First-principles data

| crystal | symmetry | theory | result | lab value |
|---|---|---|---|---|
| CdZn3S3Se | P3m1 | PBEsol | density 4.718 g/cm³; mean distance to the nearest neighbour 2.351 Å; lattice constant a 3.904 Å; lattice constant c 12.90 Å; mean distance from the Cd site to its 4 nearest neighbours 2.507 Å | - |
| Li2RhAl | F-43m | PBEsol | density 4.497 g/cm³; mean distance to the nearest neighbour 2.583 Å; lattice constant a 5.966 Å; mean distance from the Rh site to its 8 nearest neighbours 2.583 Å | a = 6.011 Å (diffraction) |
| Y3GaP4 | Pm-3m | r²SCAN | density 4.321 g/cm³; mean distance to the nearest neighbour 2.807 Å; lattice constant a 5.614 Å; mean distance from the Ga site to its 6 nearest neighbours 2.807 Å | - |
| ordered Si0.1Ge0.9 | Imm2 | PBE | density 4.804 g/cm³; mean distance to the nearest neighbour 2.470 Å; lattice constant a 4.058 Å; lattice constant b 20.27 Å; lattice constant c 5.729 Å; mean distance from the Si site to its 4 nearest neighbours 2.445 Å | - |
| Pb2InVO6 | P4/mmm | r²SCAN | density 8.592 g/cm³; mean distance to the nearest neighbour 2.104 Å; lattice constant a 4.044 Å; lattice constant c 7.990 Å; mean distance from the Pb site to its 12 nearest neighbours 2.853 Å | - |
| cubic BiFeO3 | - | PBE | density 9.047 g/cm³; mean distance to the nearest neighbour 2.089 Å; lattice constant a 3.858 Å; shortest distance from Bi to another atom 2.728 Å | BiFeO3 (R3c): density = 8.31 g/cm³ (polycrystal, pycnometer) |
| Ru2Co | P-62m | PBEsol | density 11.77 g/cm³; mean distance to the nearest neighbour 2.553 Å; lattice constant a 4.541 Å; lattice constant c 4.126 Å; mean distance from the Co site to its 12 nearest neighbours 2.584 Å | - |
| wurtzite AlP | P63mc | r²SCAN | density 2.348 g/cm³; mean distance to the nearest neighbour 2.367 Å; lattice constant a 3.862 Å; lattice constant c 6.346 Å; mean distance from the P site to its 4 nearest neighbours 2.370 Å | AlP (cubic, F-43m): density = 2.4 g/cm³ (300 K) |